DFT results

- RuGdO$_4$ (#2): r2SCAN shear modulus G 69 GPa, Young's modulus 181 GPa
- Ag3VO4 (C2/c): r2SCAN cell volume per atom 14.4 Å3/atom; vs experiment: volume 14.58 Å³/atom (100 K, diffraction)